dizirconium silicide (Zr2Si) (Pnma), biaxially strained by +2.4% in the (001) plane / r²SCAN / average volume per atom 20.4 Å^3/atom; vs experimental value: unstrained Zr2Si (I4/mcm): volume = 19.29 Å³/atom (diffraction)
C4H6Cl10Si4 (P-1), under 4 GPa / r2SCAN+rVV10 / hole effective mass (harmonic mean over directions) 1.680 m_e
Mg3 Mo1 N4 (Pmn2_1), biaxially strained by +0.75% in the (010) plane / HSE06 / average volume per atom 12.8 Å^3/atom
Nd1 O1 S2 Sc1 (P4/nmm) / PBEsol / magnetic moment per atom 0.56 μB/atom
Na3 Nb1 Se2 Te2 (Fmm2) / r2SCAN+rVV10+SOC / calculated band gap 0.93 eV
C38H40Cl6N6O2S2 (P-1), under 2 GPa / rVV10 / a-axis lattice constant 7.835 Å / b 9.309 Å / lattice constant c 13.55 Å / ρ_calc 1.650 g/cm³ / mean nearest-neighbor separation 1.203 Å / min. Cl–1NN distance 1.776 Å; vs experimental value: C38H40Cl6N6O2S2 (P-1): a = 8.365, b = 10.028, c = 14.09 Å (single crystal, 173 K, single-crystal X-ray diffraction, on the paper's own axes)
potassium hexafluorostannate (K2SnF6) (P-3m1) / MACE-MPA-0 (machine-learned potential) / average volume per atom 16.7 Å^3/atom
Hf1 Mo8 (I4/mmm) / SG4 / average volume per atom 15.8 Å^3/atom